DFT results

With DFT-r2SCAN, we obtain for Va_In× (site 1 of 3) in monoclinic In5P4As in C2/m (30-atom cell) a N(E) within ~0.4 eV of E_F of 0.509 states/eV per atom. With DFT-r2SCAN, we obtain for Ga_Pd in MnP-type PdSi in Pnma (1 in 16) a unit-cell edge length a of 5.577 Å, a b lattice parameter of 3.483 Å, a c of 6.128 Å, an average distance from the dopant site to its 10 nearest neighbors of 2.700 Å and a volume change per atom of 0.821 %. With DFT-r2SCAN, we obtain for a (11-20) slab of trigonal TiNb3C2P2 in P3m1 (6.5 Å film) a N(E) within ~0.2 eV of E_F of 0.563 states/eV per atom. With optB86b-vdW, we obtain for Ti_Hf (site 1 of 2) in triclinic Hf4TaSe10 in P-1 (1 in 8) a N(E) within ~0.4 eV of E_F of 0.324 states/eV per atom. Calculations on a (100) slab of tetragonal TiCoGe2 in P4/nmm (5.5 Å film) with DFT-PBEsol yield an electron work function of 4.50 eV. With B1WC, we obtain for Sn_Si in reidite (ZrSiO4) in I4_1/a (1 in 4) a theoretical maximum bandgap in the neighbourhood of the Fermi energy of 5.507 eV and a theoretical HOMO-LUMO energy gap ΔE_HL of 5.507 eV. As measured, undoped ZrSiO4 (amorphous) has a band gap of 6.0 eV. Calculations on a neutral Nb vacancy in NbPtGe in P-6m2 (36-atom cell, from the pure elements) with DFT (LDA) (remark: doubtful: it includes the strain energy of another functional's geometry) yield a formation energy E_f of 0.81 eV. Calculations on an isolated sheet of trigonal HfSnPtS6 in P312 (1 layer) with HISS yield a theoretical lowest direct bandgap of 3.187 eV. With DFT-r2SCAN, we obtain for a (110) slab of tetragonal TiRh8 in I4/mmm (11.4 Å film) an E_surf of 2.41 J/m2. Calculations on Nb_Ta in tetragonal Ta4AlGe in P4/mcc (1 in 16) with DFT-r2SCAN yield a N(E) within ~0.4 eV of E_F of 0.565 states/eV per atom. With DFT-r2SCAN, we obtain for Sb substituting for Al in Mn2CoAl in F-43m (6.25% Sb) a total spin moment per cell of 130 Bohr magnetons and a maximum site-projected spin moment of 3.696 Bohr magnetons. Calculations on S substituting for O (next to 2 Ca and 2 Sn) in CaSnO3 in Pnma (1 in 24) with MACE-MPA-0 (machine-learned potential) yield an energy of substitution of 3.66 eV. With DFT-PBEsol, we obtain for PtIn2 in Fm-3m a mean atomic volume of 21.6 Å³ per atom. Measurements on it find a volume of 21.37 Å³/atom (diffraction). With DFT-HSE06, we obtain for tetragonal Mg2AgGeTe4 in I-42m a N(E) within ~0.4 eV of E_F of 0.298 states/eV per atom. Calculations on a (110) slab of monoclinic Lu2Ge2O7 in C2/m (5.4 Å film) with DFT-HSE06 yield an average distance from each atom to its closest neighbor of 1.815 Å, a film thickness t from the outermost nuclear positions of 4.304 Å and a shortest interatomic contact of 1.728 Å. Calculations on the (110) surface of PtNi2CuAl2 in P4mm (4.1 Å film) with DFT-r2SCAN yield an average distance from each atom to its closest neighbor of 2.427 Å, a film thickness t from the outermost nuclear positions of 2.383 Å and a shortest interatomic contact of 2.372 Å.